Q: What does r²SCAN+rVV10 shifted to the HSE06 gap give for C16H16ClNO2S2 (Pc, no. 7)?
A: The zero-frequency electronic refractive index is 1.87, the electronic dielectric constant is 3.50, the index of refraction at 589 nm is 1.95, the birefringence Δn at long wavelengths is 0.265, the birefringence at a wavelength of 589 nm is 0.324 and the Abbe number Vd is 14.

Task: estimate the r²SCAN+rVV10 shifted to the HSE06 gap result for SrSiAs2 (I-42d, no. 122).
Answer: zero-frequency electronic refractive index 3.08, electronic dielectric constant 9.46, index of refraction at 589 nm 3.57, birefringence Δn at long wavelengths 0.298, birefringence at a wavelength of 589 nm 0.286 and direct optical absorption onset E_onset at 1 μm⁻¹ 2.16 eV

In the lab, YF3 (Pnma) shows a refractive index of 1.46 (at 2500 nm) and an electronic permittivity of 2.453 (along c, 295 K, polarized infrared reflectance).
Task: estimate the r²SCAN shifted to the HSE06 gap result for YF3 (P63/m).
Answer: zero-frequency electronic refractive index 1.52, electronic dielectric constant 2.31, index of refraction at 589 nm 1.53, birefringence Δn at long wavelengths 0.025, birefringence at a wavelength of 589 nm 0.026 and Abbe number Vd 100

Q: What does r²SCAN+U+rVV10 shifted to the HSE06 gap give for Na2MnSnI6 (R3, no. 146)?
A: The zero-frequency electronic refractive index is 2.24, the electronic dielectric constant is 5.01, the index of refraction at 589 nm is 2.41, the birefringence Δn at long wavelengths is 0.015, the birefringence at a wavelength of 589 nm is 0.024 and the Abbe number Vd is 8.3.

Task: estimate the r²SCAN shifted to the HSE06 gap result for RbMgGaF6 (Imma, no. 74).
Answer: zero-frequency electronic refractive index 1.40, electronic dielectric constant 1.95, index of refraction at 589 nm 1.40, birefringence Δn at long wavelengths 0.002, birefringence at a wavelength of 589 nm 0.002 and Abbe number Vd 110

Task: estimate the r²SCAN shifted to the HSE06 gap result for Li2PbO3 (C2/c).
Answer: zero-frequency electronic refractive index 2.05, electronic dielectric constant 4.20, index of refraction at 589 nm 2.13, birefringence Δn at long wavelengths 0.031, birefringence at a wavelength of 589 nm 0.026 and Abbe number Vd 17

Q: What does r²SCAN shifted to the HSE06 gap give for Sr4Cu2O7 (P2_1/c, no. 14)?
A: The zero-frequency electronic refractive index is 2.47, the electronic dielectric constant is 6.08, the index of refraction at 589 nm is 3.19, the birefringence Δn at long wavelengths is 0.203, the birefringence at a wavelength of 589 nm is 0.788 and the direct optical absorption onset E_onset at 1 μm⁻¹ is 2.32 eV.

Q: What does r²SCAN+rVV10 shifted to the HSE06 gap give for CsTl2ScCl6 (R-3)?
A: The zero-frequency electronic refractive index is 1.81, the electronic dielectric constant is 3.29, the index of refraction at 589 nm is 1.86, the birefringence Δn at long wavelengths is 0.003, the birefringence at a wavelength of 589 nm is 0.003 and the Abbe number Vd is 27.